As measured, Nb3Al (Pm-3n) has a formation enthalpy of -77 kJ/mol, or -0.2 eV/atom (powder, 298 K, Knudsen effusion vapour pressure). At the r2SCAN level, Nb3Al [Cmcm] shows a formation enthalpy of -0.23 eV/atom.
At the r2SCAN level, molybdenum manganese boride (MoMnB2) [Pmmn] shows a formation enthalpy of -0.49 eV/atom.
According to r2SCAN, VCo [Pm-3m] has a formation enthalpy of -0.15 eV/atom.
According to r2SCAN, La2C2F [C2/c] has a formation enthalpy of -1.45 eV/atom.
According to r2SCAN+rVV10, BaSrPrNbO6 [P21] has a formation enthalpy of -3.32 eV/atom.
According to r2SCAN+rVV10, sodium vanadium oxide (Na2VO3) [C2/m] has a formation enthalpy of -2.33 eV/atom.
At the r2SCAN level, yttrium zirconium tantalum nitride (Y7Zr8TaN16) [P-1] shows a formation enthalpy of -1.90 eV/atom.
At the HSE06 level, RbZn2(BO3)Cl2 [R32] shows a formation enthalpy of -1.98 eV/atom.
At the r2SCAN level, zinc beryllium oxide (Zn3BeO4) [I-42m] shows a formation enthalpy of -1.93 eV/atom.
According to PBE0, Ca3La2Ag3InF18 [P3] has a formation enthalpy of -3.28 eV/atom.
According to r2SCAN, Ruddlesden-Popper SrLa2Al2O7 has a formation enthalpy of -3.51 eV/atom.
At the r2SCAN level, the Sr-Pt-Cu compound Sr2Pt2Cu [Immm] shows a formation enthalpy of -0.73 eV/atom.